In experiments on the (001) surface of TaC (Fm-3m), the work function is 4.3 eV ((001) face, experiment quoted from Aizawa). rev-vdW-DF2 gives the (001) surface of rock-salt TaC (Fm-3m) (4.4 Å film) a workfunction of 3.63 eV.
BEEF-vdW gives Pt substituting for Cu in Cu3SbS4 (P-43m) (1 in 12) a density of states within about 0.4 eV of the Fermi energy of 0.419 states/eV per atom.
GGA-PBEsol predicts that the Va_C (q = 0) defect in Nb₈CN₃ (P-3m1, #164) (periodic cell with 48 atoms) has a density of states within about 0.4 eV of the Fermi energy of 0.494 states/eV per atom.
r²SCAN predicts that PtTeSe₃S (P1, #1) (remark: doubtful: it includes the strain energy of another functional's geometry) has a ΔHf of -0.15 eV per atom.
GGA-PBEsol gives a (100)-oriented CaCu₂O₃ surface (Pmmn, #59) (4.1 Å thick layer) an IP of 4.79 eV.
SCAN+rVV10 gives a (010)-oriented In₂GaP₂Sb surface (Cm, #8) (4.2 Å thick layer) (remark: doubtful: it includes the strain energy of another functional's geometry) a surface energy γ of 0.55 J/m2.
mBEEF gives K₂Sb₂STe₂Se (P1, #1) a directional harmonic mean hole mass ⟨1/mh*⟩⁻¹ of 1.740 m_0.
LDA gives an ultrathin sheet of BiAsSe₃ (remark: doubtful) an IP of 5.93 eV.
rev-vdW-DF2 gives As substituting for Se (site 1 of 5) in Nb2Mo2S3Se5 (Cm) (1 in 15) (remark: doubtful: it includes the strain energy of another functional's geometry) a substitutional energy of 1.44 eV.
r²SCAN predicts that the B_C defect (site 1 of 2) in Nb₂VCN₂ (Pm, #6) (sublattice concentration 1/4) has a density of states within about 0.4 eV of the Fermi energy of 0.563 states/eV per atom.
HSE06+D3(BJ) gives Ta₂Te₃ (P2₁/m, #11) a calculated band gap of 0.00 eV.
HSE predicts that the (100) surface of RhAu3Cu4 (C2/m) (4.0 Å film) has a density of states within about 0.2 eV of the Fermi energy of 0.306 states/eV per atom.